First-principles data

When YLuNb2O8 (C2) is calculated with RS-DDH, the calculated band gap is 5.82 eV. When CuPt4 (I4/m) is calculated with LAK, the calculated band gap is 0.00 eV. When Sn3Pt2S8Se2 (P3m1) is calculated with HSE06+D3(BJ), the calculated band gap is 0.96 eV. We ran AM05 on LaAlF6 (Fm-3m) and found that its calculated band gap is 6.58 eV. When MoIrPt (I4mm) is calculated with PBEsol+DMFT, the calculated band gap is 0.00 eV. We ran rMS-RPBEl on Sn2GeSi (Pmm2) (-2.25% [010] uniaxial strain) and found that its calculated band gap is 0.00 eV. We ran HLE16 on wurtz-stannite Cu2CdSiS4 (at 10 gigapascals) and found that its calculated band gap is 2.72 eV. When Cu2CdSiS4 (Pmn21) at ambient pressure is measured, the optical gap is 2.52 eV (at an unstated temperature, by diffuse reflectance spectroscopy). We ran HSE06 hybrid DFT on InGa5Bi6 (P3m1) (-2% biaxial strain in the (0001) plane) and found that its calculated band gap is 0.00 eV.